DFT results

With r2SCAN+rVV10, we obtain for HfO2:Ga (Pca2₁, 18.8% cation-site substitution, 4.69% of O sites vacant for charge balance) (stress-free, one quasi-random Hf26Ga6O61 cell) (remark: not checked against measurements) a lattice constant a of 5.202 Å, a unit-cell parameter b of 4.989 Å and a lattice parameter c of 5.036 Å.
With RPBE, we obtain for cubic Li3Pb [Fm-3m, cubic] an a of 6.802 Å. When Li3Pb (Fm-3m) is measured, a = 6.687 Å (diffraction).